{"compound": "ordered Sr0.75Ca0.25Mg2", "space_group": "P3m1, trigonal", "method": "PET-MAD-S 1.6 (machine-learned potential)", "volume [Å³ per atom]": 31.3}
{"compound": "ordered Mg0.25Zn0.75O", "space_group": "Pm, monoclinic", "method": "r2SCAN meta-GGA", "volume [Å³ per atom]": 11.9}
{"compound": "V3Al3Bi2Sb", "space_group": "C2", "method": "PET-OMat-S (machine-learned potential)", "volume [Å³ per atom]": 18.1}
{"compound": "Ba2SrCaTi4O12", "space_group": "I4/mmm", "method": "DFT (PBEsol)", "volume [Å³ per atom]": 12.1}
{"compound": "bcc Nb", "method": "DFT (PBE)", "volume [Å³ per atom]": 18.2, "experiment": "volume = 18.07 Å³/atom (diffraction)"}
{"compound": "IrWO4", "space_group": "Cmmm, orthorhombic", "method": "PET-MAD-S 1.6 (machine-learned potential)", "volume [Å³ per atom]": 11.0}
{"compound": "Ta2V2CN3", "space_group": "Fmm2", "method": "r2SCAN meta-GGA", "volume [Å³ per atom]": 9.9}
{"compound": "Sn3Ag4In5", "space_group": "Cm", "method": "r2SCAN meta-GGA", "volume [Å³ per atom]": 22.8}
{"compound": "alpha-GaN", "method": "MACE-MPA-0 (machine-learned potential)", "volume [Å³ per atom]": 11.7, "experiment": "volume = 11.52 Å³/atom (diffraction)"}
{"compound": "Pb4SeSTe2", "space_group": "P2/m, monoclinic", "method": "DFT (PBEsol)", "volume [Å³ per atom]": 30.1}
{"compound": "SnHfSe4", "space_group": "Pc, monoclinic", "method": "PET-MAD-S 1.6 (machine-learned potential)", "volume [Å³ per atom]": 23.8}
{"compound": "zinc-blende GaP", "method": "revPBE", "volume [Å³ per atom]": 21.7, "experiment": "volume = 20.24 Å³/atom (diffraction)"}
{"compound": "PbAu2P2", "space_group": "Cmcm, orthorhombic", "method": "PET-OMat-S (machine-learned potential)", "volume [Å³ per atom]": 21.7, "experiment": "volume = 20.64 Å³/atom (diffraction)"}
{"compound": "Fe2Y3", "space_group": "P63/m, hexagonal", "method": "MACE-MPA-0 (machine-learned potential)", "volume [Å³ per atom]": 23.0}
{"compound": "CuPt-ordered InAs0.5Sb0.5", "method": "PET-MAD-S 1.6 (machine-learned potential)", "volume [Å³ per atom]": 31.6}
{"compound": "ordered Sn0.5Ge0.25Si0.25", "space_group": "P3m1, trigonal", "method": "DFT (PBE)", "volume [Å³ per atom]": 28.8}
{"compound": "AlScB2N4", "space_group": "Pm, monoclinic", "method": "DFT (PBEsol)", "volume [Å³ per atom]": 8.8}
{"compound": "ordered Sn0.5Si2.5C", "space_group": "Amm2, orthorhombic", "method": "DFT (PBEsol)", "volume [Å³ per atom]": 15.7}
{"compound": "Na", "space_group": "Pm-3n, cubic", "method": "EAM (force field)", "volume [Å³ per atom]": 40.1, "experiment": "Na (Im-3m): volume = 39.49 Å³/atom (293 K, diffraction)"}
{"compound": "4H-SnS2", "method": "DFT-LDA", "volume [Å³ per atom]": 21.5}
{"compound": "Bi4SeS3Cl4", "space_group": "Pm", "method": "PBE+D3(BJ)", "volume [Å³ per atom]": 25.9}
{"compound": "ZrGeO4", "space_group": "Cmmm", "method": "MACE-MPA-0 (machine-learned potential)", "volume [Å³ per atom]": 11.5, "experiment": "ZrGeO4 (I41/a): volume = 10.41 Å³/atom (diffraction)"}
{"compound": "NbBiCs4Br9Cl3", "space_group": "Cm, monoclinic", "method": "DFT (PBE)", "volume [Å³ per atom]": 40.7}
{"compound": "Cu2SrO3", "space_group": "Cmmm, orthorhombic", "method": "r2SCAN meta-GGA", "volume [Å³ per atom]": 13.2}
{"compound": "hcp In", "space_group": "P63/mmc", "method": "DFT (PBEsol)", "volume [Å³ per atom]": 25.6, "experiment": "In (I4/mmm): volume = 26.14 Å³/atom (diffraction)"}
{"compound": "ordered Ge0.5Si0.5O2", "space_group": "Pmn21, orthorhombic", "method": "DFT (PBEsol)", "volume [Å³ per atom]": 8.6}
{"compound": "NiCoFe2", "space_group": "Cmcm, orthorhombic", "method": "EAM (force field)", "remark": "doubtful: it relaxed to a cell whose proportions differ from the given one's by over 8%", "volume [Å³ per atom]": 11.5}
{"compound": "V4ON3", "space_group": "Pm-3m, cubic", "method": "DFT-LDA", "volume [Å³ per atom]": 8.4}
{"compound": "SnSc2O5", "space_group": "Cmcm, orthorhombic", "method": "PET-MAD-S 1.6 (machine-learned potential)", "volume [Å³ per atom]": 13.4}
{"compound": "GaAlIn2O6", "space_group": "Cm, monoclinic", "method": "SevenNet-l3i5 (machine-learned potential)", "volume [Å³ per atom]": 12.5}
{"compound": "cubic LaAlO3", "space_group": "Pm-3m", "method": "DFT (PBEsol)", "volume [Å³ per atom]": 10.7, "experiment": "volume = 11.08 Å³/atom (diffraction)"}
{"compound": "Pd6Si2Ge", "space_group": "P-6", "method": "DFT (PBEsol)", "volume [Å³ per atom]": 14.2}